Crystal	Space group	Case	Theory	Remark	Result
HgZnBr4	I-4	-	r²SCAN+rVV10	-	calculated band gap 2.4 eV
cubic Ir3Ce4	I-43d	-	r2SCAN	-	volume per atom 24 Å³ per atom
Tl2Zr8Te9	R3m	-	r²SCAN+rVV10	-	area-averaged γ of the equilibrium crystal shape (ECS) 0.55 J m⁻²; relative area of the most exposed facet family in the Wulff construction 66 %; flatness of the Wulff construction 3.62; elongation of the equilibrium morphology 1; 5 nm particle formation energy -0.787 eV per atom
Zr16Co2As17	R-3m	-	r2SCAN	-	shear modulus 71 GPa; elastic modulus 179 GPa
triclinic WV2CrBi2O14	P-1	-	r²SCAN+rVV10	-	ΔH_f -2.1 eV per atom
La10Ru7Rh3Si10	P-4m2	-	r2SCAN	-	volume per atom 22 Å³ per atom
monoclinic NdTe3(001) surface	P21/m	-	r²SCAN+D4	-	work function 5.7 eV
Co2FeSi	Fm-3m	(110) surface, slab: large	r2SCAN	-	E_ads of CO (r2SCAN) -1.92 eV
monoclinic ErOF	P21/c	interstitial Na (Na_i)	the study of a defect (r²SCAN, against HSE06's band edges, with one trapped carrier's self-interaction removed)	-	formation energy of the defect with the Fermi level at mid-gap, under growth conditions that favour it 0.37 eV; interstitial incorporation energy of sodium from its elemental phase, with the Fermi level at the centre of the band gap 0.37 eV
tetragonal NbLaO4(100) surface	I41/amd	-	r²SCAN+rVV10	-	valence band maximum below the vacuum level 7.3 eV
monoclinic Al2CuLiS4	Pc	Ni incorporated on the Cu sublattice (Ni_Cu)	the study of a defect (r²SCAN, along one configuration coordinate)	-	acceptor emission bandwidth at RT 0.34 eV; Huang–Rhys parameter S of the defect center 7.1
Ca2RuO4	Pbca	(001) surface	r2SCAN	-	surface formation energy 0.8 J m⁻²
tetragonal Zr4HfN4(001) surface	I4/m	-	r2SCAN	-	work function 2.7 eV
BaHf(BO3)2	R-3	-	r²SCAN+rVV10	-	mass density 5.61 g/cm3; E_hull (compound itself excluded from the hull) -20 meV atom⁻¹; E_coh per atom 7.09 eV per atom
ThRuInH2	P63/mmc	(11-24) surface	PBEsol	-	surface formation energy 1.1 J m⁻²
Sc8ThGe2S8	Cmcm	-	r2SCAN	-	ΔH_f -1.9 eV per atom
monoclinic Al5Cu2Li3S10	P21	-	r2SCAN	-	electron self-trapping energy 0.06 eV; electron polaron level depth (E_CBM − ε_pol) 1.44 eV
VS2	P-62c	pH: 7	a Pourbaix diagram (r²SCAN+rVV10, with tabulated energies of ions and oxides)	-	energy above the Pourbaix hull at pH = 7 and E = 1.23 V 6.07 eV per atom; proportion of atoms other than O and H forming aqueous or gaseous species at 1.23 V and pH 7 100 %; V(O-containing solid products)/V(parent) at pH 7, E = 1.23 V 0.0
Cs2Mo3O10	C2/c	-	HSE06	-	calculated smallest direct gap 5.01 eV
tetragonal Al2ZnGeN4	I-42m	-	r2SCAN	-	magnetic moment 0.0 μ_B/atom
monoclinic WNb12O33(001) surface	-	-	r2SCAN	may be polar	surface formation energy 1.2 J m⁻²
tetragonal Sr3BN3	P4/mmm	-	r2SCAN	-	ΔH_f -1.1 eV per atom
LaHgBi2	P4/mmm	-	r²SCAN+rVV10	-	compression modulus 57 GPa
zircon-type VLuO4	I41/amd	-	r²SCAN+rVV10	-	ΔH_f -3.3 eV per atom